DFT results

Within r2SCAN+D4, LiLa₂CuO₂S₂ (P4̄m2) is found to have a low-frequency dielectric constant of 17.9.
Cs₂PbBr₄ (C2/m) was studied in DFT-r2SCAN, where its low-frequency dielectric constant equals 12.5.
Within DFT-PBEsol, Mg₃Zn₂Se₅ (I4̄m2) (+3% uniaxial strain parallel to [110]) is found to have a low-frequency dielectric constant of 8.5.
Within DFT-r2SCAN, titanite-type CaGe₂O₅ (C2/c) (biaxially strained by +2% in the (001) plane) is found to have a low-frequency dielectric constant of 11.6. In experiments on unstrained CaGe2O5 (phase not stated), the static permittivity is 10.9 (ceramic, at 10 GHz).
SrSnF₆ (P312) (shear strain of +3.6% between the [112̄0] and [11̄00] directions) was studied in DFT-PBEsol, where its low-frequency dielectric constant equals 6.0.
Within DFT-r2SCAN, Cs2HfCl4Br2 (C2/m) is found to have a low-frequency dielectric constant of 7.1.
Ba₄PoTe₃ (Pm3̄m) (biaxially strained by +1.6% in the (001) plane) was studied in DFT-r2SCAN, where its low-frequency dielectric constant equals 12.4.
Within DFT-PBEsol, SrCaAg₄S₄ (C2/m) (remark: doubtful) is found to have a low-frequency dielectric constant of 15.9.
Within r2SCAN+D4, SrCu₂O₂ (I4₁/amd) (-1% uniaxial strain parallel to [001]) is found to have a low-frequency dielectric constant of 13.9.
Within DFT-PBEsol, Cu₂ZnHfS₄ (I4̄2m) (biaxially strained by +1.6% in the (001) plane) (remark: doubtful) is found to have a low-frequency dielectric constant of 11.3.
Within DFT-PBEsol, B₄P₂AsSb (Amm2) (remark: doubtful) is found to have a low-frequency dielectric constant of 10.7.
Within DFT-r2SCAN, BaSiTe₃ (P1̄) is found to have a low-frequency dielectric constant of 13.1.
Within DFT-PBEsol, Cu₃ScAl₂O₆ (C2/m) is found to have a low-frequency dielectric constant of 11.9.
BaAg₂TiF₈ (P2/m) (biaxially strained by -1.5% in the (100) plane) was studied in DFT-r2SCAN, where its low-frequency dielectric constant equals 9.8.
Within DFT-r2SCAN, BAsO₄ (F4̄3m) (at the lattice parameters of BNbO₄) (remark: doubtful: two programs disagree under PBEsol) is found to have a low-frequency dielectric constant of 19.6.
Within DFT-r2SCAN, CsAgBr₂ (R3̄m) is found to have a low-frequency dielectric constant of 8.8.
KVOBr₃Cl (P1) (biaxially strained by +0.75% in the (001) plane) was studied in DFT-r2SCAN (remark: doubtful), where its low-frequency dielectric constant equals 7.0.
Within DFT-r2SCAN, RbBe₂F₅ (C2) (shear strain of +4.5% between the [010] and [100] directions) is found to have a low-frequency dielectric constant of 4.6.
Within DFT-r2SCAN, Nb2O5 (C2/m) (+1% uniaxial strain along [001]) is found to have a low-frequency dielectric constant of 37.3. Experimentally, unstrained Nb2O5 (amorphous) has a static permittivity of 40.
Cs₂OsO₂F₄ (C2/m) (+2.4% uniaxial strain parallel to [001]) was studied in DFT-r2SCAN, where its low-frequency dielectric constant equals 7.5.
Rb₄CsH₅ (R3̄m) was studied in DFT-PBEsol, where its low-frequency dielectric constant equals 8.7.
Within DFT-r2SCAN, 2H-SiC (P6₃mc) (shear strain of +1.5% between the [11̄00] and [112̄0] directions) is found to have a low-frequency dielectric constant of 10.0. In the lab, unstrained SiC (α, P63mc) shows a static permittivity of 9.7 (298 K).
Within r2SCAN+D4, orthorhombic MgSiN2 (Pna21) is found to have a low-frequency dielectric constant of 8.2. Experimentally, it has a static permittivity of 10 (powder).
Within DFT-r2SCAN, MgCdGe₂P₃As (P1) is found to have a low-frequency dielectric constant of 12.3.
InGaS₂Te (Cc) was studied in r2SCAN+D3(BJ), where its low-frequency dielectric constant equals 11.1.
Within DFT-PBEsol, SrPb₂Se₃ (P3̄m1) (remark: doubtful) is found to have a low-frequency dielectric constant of 44.0.
Within DFT-r2SCAN, InVO₄-V (+3% biaxial strain in (001), no Poisson relaxation) is found to have a low-frequency dielectric constant of 36.5.
Within DFT-PBEsol, CaCAs₂ (R3̄m) (remark: doubtful) is found to have a low-frequency dielectric constant of 21.7.
ZnAlGaO₄ (Imma) was studied in DFT-r2SCAN, where its low-frequency dielectric constant equals 9.6.
RbLi₂BiBr₃Cl₃ (P1) (biaxially strained by +0.5% in the (100) plane) was studied in DFT-r2SCAN, where its low-frequency dielectric constant equals 9.7.
Within DFT-PBEsol, Ba₂Bi₂S₅ (C2/m) is found to have a low-frequency dielectric constant of 38.4.
Ag₂ZrF₆ (P3̄1m) was studied in DFT-PBEsol, where its low-frequency dielectric constant equals 9.6.